First-principles data

Compound  Space group  System  Functional  Remark  Result  lab value
Mg4Zn3In  P4/mmm  -  r2SCAN+D3(BJ)  -  density of electronic states g(E) within roughly 0.2 eV on either side of the Fermi level 0.301 states/eV per atom  -
Ru2Si  P-62m  on the lattice of Co2Si  PBEsol+SOC  -  density of electronic states g(E) within roughly 0.2 eV on either side of the Fermi level 0.590 states/eV per atom  -
In4LaY  F-43m  -  PBEsol  -  density of electronic states g(E) within roughly 0.2 eV on either side of the Fermi level 0.575 states/eV per atom; Voigt–Reuss–Hill shear modulus 33.44 GPa; Hill Young's modulus E_H 85.67 GPa; single-crystal elastic constant C11 115.0 GPa; single-crystal elastic constant C12 40.21 GPa; single-crystal elastic constant C44 31.03 GPa  -
NbNi2Si2  I4/mmm  -  HSEsol  -  density of electronic states g(E) within roughly 0.2 eV on either side of the Fermi level 0.285 states/eV per atom  -
Mn2AlB2 MAB phase  -  +2% uniaxial strain along [100], other dimensions held  LDA  -  density of electronic states g(E) within roughly 0.2 eV on either side of the Fermi level 0.658 states/eV per atom; electron spin polarization in an energy window around E_F 20.74 %; maximum site-projected spin moment 0.337 μB  unstrained Mn2AlB2 (Cmmm): ordered moment 0.71 μB (for Mn, 1.6 K, neutron powder diffraction)
TiSeTe  P63mc  on the lattice of ZrSeTe  LDA  -  density of electronic states g(E) within roughly 0.2 eV on either side of the Fermi level 0.549 states/eV per atom  -
Pd3In  Pm-3m  +1.6% uniaxial strain along [110]  rev-vdW-DF2  -  density of electronic states g(E) within roughly 0.2 eV on either side of the Fermi level 0.825 states/eV per atom; mean magnitude of the group velocity on the Fermi surface 3.494 10⁵ m/s; E_strain 1.169 meV atom⁻¹; axial stress under uniaxial loading (tensile positive) 1.512 GPa  -
VTiSiC3  P3m1  at 3 GPa  r2SCAN+D3(BJ)-ATM  -  density of electronic states g(E) within roughly 0.2 eV on either side of the Fermi level 0.392 states/eV per atom  -
α-Ca  -  +1.5% uniaxial strain along [111]  LDA  -  density of electronic states g(E) within roughly 0.2 eV on either side of the Fermi level 1.189 states/eV per atom; mean magnitude of the group velocity on the Fermi surface 3.043 10⁵ m/s; ħω_p (directional average) 3.071 eV; ab-plane unscreened plasma frequency 2.920 eV; unscreened plasma frequency along c 3.352 eV; ρ × λ (directional average) 13.58 10⁻¹⁶ Ω m²  -
CrFeCoGa  F-43m  on the lattice of CrFeCoSi  PBEsol  doubtful  density of electronic states g(E) within roughly 0.2 eV on either side of the Fermi level 0.456 states/eV per atom; mean magnitude of the group velocity on the Fermi surface 1.989 10⁵ m/s; electron spin polarization in an energy window around E_F 6.63 %; maximum site-projected spin moment 2.296 μB  -
PdNiGe  P4/nmm  +1% uniaxial strain along [001], other dimensions held  rMS-RPBEl  -  density of electronic states g(E) within roughly 0.2 eV on either side of the Fermi level 0.176 states/eV per atom; E_strain 1.363 meV atom⁻¹; axial stress under uniaxial loading (tensile positive) 2.828 GPa  -
B1 ZnS  -  -  TPSS  -  density of electronic states g(E) within roughly 0.2 eV on either side of the Fermi level 0.131 states/eV per atom  -
Ca2HfZrSb4  P2/m  -  HSEsol  -  density of electronic states g(E) within roughly 0.2 eV on either side of the Fermi level 0.154 states/eV per atom  -
Ba2Li3Ge  R-3m  on the lattice of Ba2Mg3Ge  r²SCAN  -  density of electronic states g(E) within roughly 0.2 eV on either side of the Fermi level 1.071 states/eV per atom  -
CsLiZnF6  P312  +3% shear strain between [11-20] and [1-100]  PBEsol  -  density of electronic states g(E) within roughly 0.2 eV on either side of the Fermi level 1.163 states/eV per atom; E_strain 0.280 meV atom⁻¹; shear stress τ 0.204 GPa  -
Mg2In  P-62m  -  r²SCAN  doubtful  density of electronic states g(E) within roughly 0.2 eV on either side of the Fermi level 0.296 states/eV per atom  -